[DFT (PBEsol)] Ca2Hf3ZrIr4 (No. 21): volume per atom = 21.6 Å3/atom
[GFN1-xTB (tight binding)] h-BN (P63/mmc), started as P63/mmc: volume per atom = 9.3 Å3/atom; vs experiment: volume 9.04 Å³/atom (diffraction)
[DFT (PBEsol)] MgTiIrAl (No. 216), biaxial ε_∥ = +2.4%, (001) plane: volume per atom = 15.1 Å3/atom
[hybrid DFT (HSE06)] LiTiRhPb (No. 216), at 10 GPa: volume per atom = 14.8 Å3/atom
[r2SCAN0] InGa2Al3As4Bi2 (No. 8): volume per atom = 26.1 Å3/atom
[hybrid DFT (HSE06)] CsTlCu2Br3Cl (No. 1) (remark: doubtful: it relaxed to a cell whose proportions differ from the given one's by over 8%): volume per atom = 36.7 Å3/atom
[DFT (r2SCAN)] TiZrC2 (No. 166): volume per atom = 11.6 Å3/atom
[SCAN+rVV10] La3AsO6 (No. 148): volume per atom = 16.5 Å3/atom
[r2SCAN+rVV10+SOC] In2Al2N3P (No. 25): volume per atom = 14.8 Å3/atom
[SevenNet-0 (machine-learned potential)] Ba3In2O5Se (No. 123): volume per atom = 19.9 Å3/atom
[PET-OMAD-S (machine-learned potential)] alpha-Al4SiC4, biaxial ε_∥ = +0.75%, (0001) plane: volume per atom = 11.4 Å3/atom; vs experiment: unstrained Al4SiC4 (P63mc): volume 11.20 Å³/atom (298 K, diffraction)
[r2SCAN+SOC] YVN2 (No. 166): volume per atom = 11.1 Å3/atom
[GFN1-xTB (tight binding)] InAlPAs (R3m), +0.5% biaxial strain in the (0001) plane: volume per atom = 23.8 Å3/atom
[DFT (r2SCAN)] NaLiTeO4 (I-4): volume per atom = 16.1 Å3/atom
[DFT (LDA)] CdHgSeTe (Pmm2): volume per atom = 30.7 Å3/atom
[DFT (r2SCAN)] SrCaMn4P4 (No. 65) (remark: doubtful: it relaxed to a cell whose proportions differ from the given one's by over 8%): volume per atom = 16.7 Å3/atom